Computed values

Compound & Space group & System & Functional & Cell volume per atom [Å3/atom] & observed \\
\hline
Mg2Zn & P-62m & - & MACE-MPA-0 (machine-learned potential) & 20 & - \\
tetragonal ZnCd2N2 & No. 139 & - & PET-MAD-S 1.6 (machine-learned potential) & 14 & - \\
tetragonal BiIn2F & No. 129 & -1.6% biaxial strain in the (001) plane & PBE+D3(BJ) & 25 & - \\
orthorhombic ordered Zn0.5Hg0.5S0.75Se0.25 & No. 25 & - & DFT-PBE & 24 & - \\
cubic VGe3 & No. 223 & - & r2SCAN+rVV10 & 16 & - \\
cubic PtKCsF6 & No. 216 & +2% uniaxial strain along [111] & DFT-PBE & 21 & - \\
orthorhombic ordered Ge0.5Si0.5O2 & No. 65 & +1.6% biaxial strain in the (001) plane & rigid-ion Morse (force field) & 9 & - \\
triclinic W3HfSe8 & No. 1 & - & GFN1-xTB (tight binding) & 20 & - \\
trigonal VTiBa2S6 & No. 164 & - & DFT-PBEsol & 21 & - \\
L12-ordered Au3Cu & - & - & DFT (LDA) & 15 & volume = 17.07 Å³/atom (diffraction) \\
orthorhombic AlCu2Sb & No. 31 & -1.5% uniaxial strain along [001] & PET-OMat-S (machine-learned potential) & 17 & - \\
Cs2RbAsBr6 & Fm-3m & - & DFT-PBEsol & 39 & - \\
trigonal ordered Hf0.5Ti0.5S2 & No. 164 & -1% biaxial strain in the (0001) plane & optB88-vdW & 21 & - \\
Ta2Nb4AsP5 & Imm2 & +2% uniaxial strain along [001] & PET-MAD-S 1.6+D3(BJ) (machine-learned potential) & 16 & - \\
tetragonal V2CN & No. 123 & -2.4% biaxial strain in the (110) plane & PBE+D2 & 8 & - \\
orthorhombic IrRu3 & No. 44 & - & CHGNet 0.3.0 (machine-learned potential) & 14 & - \\
hexagonal ordered InGa0.5Al0.5Se3 & No. 187 & - & PBE+D3 & 25 & - \\
ScGeSbTe4 & I-4m2 & - & DFT-PBE & 31 & - \\
tetragonal GeBiSbTe4 & No. 119 & - & PET-OMat-S (machine-learned potential) & 33 & - \\
half-Heusler niobium iron antimonide & - & - & DFT-r2SCAN & 17 & - \\
rhombohedral GaB3SbAs3 & No. 160 & - & DFT-PBEsol & 17 & - \\
tetragonal MnCe2N2Cl2 & No. 139 & +1% uniaxial strain along [001] & MACE-MPA-0 (machine-learned potential) & 17 & - \\
hexagonal Pd2ThH2 & No. 191 & - & PET-OMat-S (machine-learned potential) & 14 & - \\
orthorhombic GeSc2SeTe3 & No. 44 & - & PET-OMat-S (machine-learned potential) & 28 & - \\
orthorhombic V2CaP2O10 & No. 43 & - & PBE+U & 12 & volume = 11.15 Å³/atom (293 K, diffraction) \\
hexagonal ordered ScIn0.5Ga0.5O3 & No. 187 & - & DFT-PBEsol & 12 & - \\
monoclinic Au5In3O4 & No. 12 & - & DFT-PBEsol & 19 & - \\
K2PdH4 & I4/mmm & - & DFT-PBEsol & 18 & - \\
orthorhombic CuPtLi & No. 74 & - & DFT-PBE & 15 & - \\
trigonal Sn2TiS4Se2 & No. 164 & -0.8% biaxial strain in the (0001) plane & PBE+D3(BJ) & 22 & - \\
PbCu2 & I4/mmm & - & DFT-r2SCAN & 17 & - \\
rhombohedral InAlSe2Te & No. 160 & - & PBE+D3(BJ) & 25 & - \\